[DFT-HSE06] InAlPAs [R3m, no. 160], ε_biax = -1% in the (0001) plane: computed band gap Eg = 2.02 eV
[HSE12] Cs2CaGeCl6 [Fm-3m]: computed band gap Eg = 5.06 eV
[TASK] LuAgOS [Cmme, no. 67]: computed band gap Eg = 2.31 eV
[RS-DDH] CaInP [P3m1, no. 156]: computed band gap Eg = 0.83 eV
[MS-B86bl] B1 ZrC: computed band gap Eg = 0.00 eV
[DFT-HSE06] wolframite-type ScNbO4 [P2/c], +3% biaxial strain in the (001) plane: computed band gap Eg = 5.08 eV [measured: unstrained ScNbO4 (monoclinic wolframite-type, P2/c): band gap 4.8 eV (powder, UV-vis diffuse reflectance)]
[optPBE-vdW] CrMn2Ni [Fm-3m, no. 225] (remark: doubtful): computed band gap Eg = 0.00 eV
[DFT-r2SCAN] pyrochlore Lu2V2O7 [Fd-3m], at 9 GPa: computed band gap Eg = 0.00 eV
[DFT-HSE06] MgTa2O6 [P42/mnm, no. 136], uniaxial strain ∥ [110]: -1.6%: computed band gap Eg = 4.50 eV [measured: unstrained MgTa2O6 (P42/mnm): band gap 4.28 eV (absorption edge in optical transmission)]
[DD-r²SCANH] Sr2SSe [R-3m]: computed band gap Eg = 3.84 eV
[DFT (LDA)] Ga2PbBr6 [R3, no. 146], ε_biax = -3% in the (0001) plane: computed band gap Eg = 2.42 eV
[LDA (VWN)] WMoPt2 [Pmmm, no. 47]: computed band gap Eg = 0.00 eV
[DFT-r2SCAN] Zr2SiN [R-3m, no. 166], constrained to the Zr2AlN lattice: computed band gap Eg = 0.00 eV
[DFT-PBEsol] WNbMoAl [P4mm, no. 99], constrained to the TiNbMoAl lattice: computed band gap Eg = 0.00 eV
[DFT-HSE06] Nb4Ta3Mo2 [P-3m1, no. 164]: computed band gap Eg = 0.00 eV
[SCAN0] 3R-LaCuO2: computed band gap Eg = 4.86 eV
[r²SCAN+D4] CdSbO2Cl [P21/m, no. 11]: computed band gap Eg = 2.92 eV
[DFT-HSE06] TaVSi2Sb2 [P4mm, no. 99]: computed band gap Eg = 0.00 eV
[DFT-HSE06] L21 NbRu2Al, uniaxial ε_[001] = +1.6%, ε⊥ = 0 (remark: doubtful): computed band gap Eg = 0.27 eV
[DFT-PBEsol] ZrRhAu2 [P4/mmm, no. 123]: computed band gap Eg = 0.00 eV
[DFT-HSE06] Ti4VC4 [I4/m, no. 87]: computed band gap Eg = 0.00 eV
[DFT-HSE06] Mg2Cd5Se2Te5 [R3m]: computed band gap Eg = 1.30 eV
[SCAN] SnS2 [Pnnm, no. 58] (remark: doubtful: the gap is so narrow that the bands may be crossed or inverted): computed band gap Eg = 0.03 eV [measured: SnS2 (P-3m1): band gap 2.2 eV (298 K, direct)]
[DFT-HSE06] BaCdTe2 [I-4m2, no. 119], constrained to the BaCuTe2 lattice: computed band gap Eg = 0.00 eV